Formula; Space group; Case; experimental value; Method; Remark; Result
Mg₂Ge₂P₃As; Amm2, no. 38; P1 atomic arrangement with 50% mixed pairs; -; SOGGA; doubtful: it includes the strain energy of another functional's geometry; enthalpy of formation -0.1 eV atom⁻¹
SrCu₂O₃; Pmmn, no. 59; -; -; r2SCAN; -; average volume per atom 13 A^3/atom
Sn3O4; P21/c; +3% biaxial strain in the (100) plane; Sn3O4 (P21/c): band gap = 2.61 eV (nanostructure, diffuse reflectance); r2SCAN; -; theoretical band gap 2.2 eV
Ni₈AuPdSn₂; P3m1, no. 156; -; -; MACE-MPA-0 (machine-learned potential); without LO-TO splitting; ω_max(Γ) 214 cm^-1
Cs₂S₅ (dicesium pentasulfide); C2/m, no. 12; -; Cs2S5 (P212121): volume = 31.99 Å³/atom (diffraction); LDA; -; average volume per atom 27 A^3/atom
Hf2WSi3C6; P3m1; -; -; SCAN; doubtful: it includes the strain energy of another functional's geometry; enthalpy of formation 0.0 eV atom⁻¹
NaBa₂O₆Br; Fm3̄m, no. 225; -; -; PBE0@PBE; -; theoretical Eg (direct) 3.423 eV
Cu3Sn; P63/mmc; -1.2% biaxial strain in the (11-20) plane; unstrained Cu3Sn (Cmcm): volume = 14.29 Å³/atom (293 K, diffraction); PET-MAD-S 1.6 (machine-learned potential); -; average volume per atom 14 A^3/atom
ZnCu₃S₄; P4̄3m, no. 215; -; -; LDA (VWN); -; mean density of states in a window of roughly ±0.2 eV centred on EF 0.665 states/eV per atom
HfZr₂VN₄; C2, no. 5; spin-unpolarized; -; r2SCAN; -; "lattice parameter along the a axis 6.343 Å; cell parameter along the b axis 12.63 Å; c-axis length 5.495 Å; density 8.641 g cm⁻³; ⟨dNN⟩ 2.179 Å"
ordered SnTe₀.₂₅S₁.₇₅; P3m1, no. 156; +1.5% biaxial strain parallel to (0001); -; r2SCAN-L; -; average electron effective mass 0.48 mₑ
Hf2ZrVN4; Pmmm; at 9 GPa; -; PBEsol; -; average volume per atom 11 A^3/atom
Sr₂AlGaSn₂H₂; P3m1, no. 156; lattice parameters set to Ba₂AlGaSn₂H₂ values; -; HSE06; -; theoretical band gap 0.9 eV
RbFeF₆; R3̄m, no. 166; moments aligned ↑↑↓; -; r2SCANh; -; "maximum site-projected spin moment 2.674 μ_B; energy difference E − E(ferromagnetic start) -0.589 meV per Fe atom"
CsRb₂Au₃Sb₂; R3̄m, no. 166; -; -; r2SCAN; -; "energy at which optical absorption first reaches 10 per micrometre 2.024 eV; optical reflectance for 589 nm light 39.48 %; real refractive index (589 nm) 4.229; 589 nm extinction coefficient 0.781; real refractive index (193 nm) 1.206; 193 nm extinction coefficient 1.234"
NiCo₆Ge; P6̄m2, no. 187; +0.75% biaxial strain parallel to (0001); -; PBEsol; -; average volume per atom 11 A^3/atom
CaCuZnGe₂; I4̄m2, no. 119; -; -; HSE12; -; lowest ω_opt(Γ) (< 0 if imaginary) 65.36 cm^-1
BaBe₂MgB₂O₆F₂; P3̄, no. 147; -; -; PBEsol; -; average electron effective mass 0.53 mₑ
Co₄Pt₄Ni; I4/mmm, no. 139; -; -; EAM (force field); -; "shear modulus (VRH average) 59.96 GPa; VRH Young's modulus 164.9 GPa; c11 323.2 GPa; c12 146.8 GPa; c13 198.0 GPa; c33 258.6 GPa"
CoPt₂Pd₅; I4/mmm, no. 139; ↑↓↑↓ spin stacking of (110) planes; -; r2SCAN; -; magnetization M 0.0 μB per atom
PbS₂ (lead(IV) sulfide); P4/nmm, no. 129; -; -; AM05; -; average volume per atom 22 A^3/atom
BeZnPb2As4; Ama2; -; -; PET-MAD-S 1.6 (machine-learned potential); -; average volume per atom 25 A^3/atom
tetragonal dichromium boride; -; uniaxially strained by +1% along [001]; -; r2SCAN; -; "mean density of states in a window of roughly ±0.2 eV centred on EF 0.748 states/eV per atom; elastic strain energy 1.161 meV atom⁻¹; uniaxial stress (tension positive) 3.995 GPa"
CoPd₂Ni₉; P4/mmm, no. 123; -; -; BEEF-vdW; -; "mean density of states in a window of roughly ±0.4 eV centred on EF 1.401 states/eV per atom; spin polarisation near the Fermi level -69.86 %; maximum site-projected spin moment 1.824 μ_B"
Ni₅CuGa₄; P4/mmm, no. 123; -; -; r2SCAN; -; "lattice parameter along the a axis 2.880 Å; c-axis length 14.13 Å; density 9.014 g cm⁻³; ⟨dNN⟩ 2.469 Å"
Sc₆AlGaO; I4̄m2, no. 119; -; -; r2SCAN; -; theoretical band gap 0.0 eV
Ba₂Ru₄As₃P; Amm2, no. 38; -; -; WC; -; mean density of states in a window of roughly ±0.2 eV centred on EF 0.366 states/eV per atom
ordered Mo₀.₂₅W₀.₇₅Rh₂; P1̄, no. 2; -; -; MACE-MPA-0 (machine-learned potential); -; E − E(Cm ordering) 0.270 meV atom⁻¹
GdCN₂F; Cmcm, no. 63; -; -; PBEsol; -; average volume per atom 12 A^3/atom
Sc₃ZnC; Cmcm, no. 63; lattice parameters set to Sc₃ZnO values; -; vdW-DF2; -; mean density of states in a window of roughly ±0.2 eV centred on EF 1.168 states/eV per atom
Cd₂Zn₃Te₂O₃; P1, no. 1; -; -; HSE06; -; average volume per atom 19 A^3/atom
Mg₆Rh₂Pt; P3̄m1, no. 164; -2% biaxial strain parallel to (0001); -; LDA; -; mean density of states in a window of roughly ±0.2 eV centred on EF 0.293 states/eV per atom